DFT results

r2SCAN run on Rh8CuNi (space group #123), at 16 GPa finished: density of states within about 0.2 eV of the Fermi level = 1.210 states/eV per atom
PBEsol+DMFT run on VPd4Au3 (space group Fmmm), -3% biaxial strain in the (001) plane, other dimensions held finished: calculated band gap = 0.0 eV
HISS run on In6GaP7 (space group R3) finished: calculated smallest direct gap = 2.045 eV, hole mass (harmonic mean over directions) = 0.210 m_e
MACE-MPA-0 (machine-learned potential) run on Ba4Al6O12Te (space group I-43m) finished: longitudinal speed of sound in a polycrystal = 6.007 km/s, transverse speed of sound in a polycrystal = 3.254 km/s, elastic Debye temperature = 398.7 K
PBEsol run on Na3CrO4 (space group #121) finished: formation energy = -1.8 eV/atom
r2SCAN run on Cs2TiF2Cl4 (space group C2/m) (remark: doubtful) finished: hole mass (harmonic mean over directions) = 1.835 m_e
r2SCAN run on ZrMnSb (space group #129) finished: density of states within about 0.2 eV of the Fermi level = 0.559 states/eV per atom
mBEEF run on RuTi2O6 (space group #149), biaxially strained by +1.5% in the (0001) plane finished: net magnetic moment = 0.2 μB/atom
HSE12s run on wurtzite BeO finished: calculated smallest direct gap = 10.05 eV; vs measured: band gap = 10.6 eV (wurtzite)
HSE06 run on Cs2SeS2 (space group #36), -3% [001] uniaxial strain finished: longest distance from S to its first shell of neighbours = 2.214 Å
rMS-RPBEl run on Ni2AgCuAl6 (space group P3m1) (remark: doubtful: it includes the strain energy of another functional's geometry) finished: formation energy = -0.4 eV/atom
r2SCAN run on K3TaSe4 (space group #121) (remark: doubtful) finished: hole mass (harmonic mean over directions) = 3.996 m_e
PBEsol run on MgZn4SeTe4 (space group #160) finished: hole mass (harmonic mean over directions) = 0.218 m_e
LDA run on InAl5P2As4 (space group #156), at 1.5 GPa finished: mean electron effective mass = 0.33 m_e
r²SCAN+D3(BJ) run on C22H12Te4 (space group #2) finished: density = 2.693 g/cm³, mean distance to the nearest neighbour = 1.270 Å, lattice constant a = 6.306 Å, lattice constant b = 8.724 Å, mean distance from the Te site to its 2 nearest neighbours = 2.101 Å
rVV10 run on C38H22 (space group P21/c), at 2 GPa finished: volume = 9 Å³/atom; vs measured: C38H22 (P21/c) at ambient pressure: volume = 10.64 Å³/atom (173 K, diffraction)